{"compound": "monoclinic As2Nb", "space_group": "C2/m", "method": "PET-OMat-S+D3(BJ) (machine-learned potential)", "V/N [Å³ per atom]": 17.8, "experiment": "volume 18.01 Å³/atom (295 K, diffraction)"}